crystal & space group & case & functional & remark & result & lab value \\
\hline
ordered InTe$_{0.25}$Se$_{0.25}$S$_{0.5}$ & P3m1 & - & PET-OMAD-S+D3(BJ) (machine-learned potential) & - & elastic constant C$_{44}$ 11.02 GPa & - \\
B$_{5}$P$_{2}$As$_{2}$Sb & Imm2 & - & SCAN & - & effective mass of electrons 0.34 m0 & - \\
15R-silicon carbide & R3m & under biaxial strain of -1% in the (0001) plane & PET-OMat-S (machine-learned potential) & - & atomic volume 10.3 A^3/atom & unstrained SiC (P3m1): volume 10.34 Å³/atom (diffraction) \\
Ti$_{2}$Ni$_{2}$InP & R3m & - & DFT-r2SCAN & doubtful: the gap is so narrow that the bands may be inverted & effective mass of electrons 0.68 m0 & - \\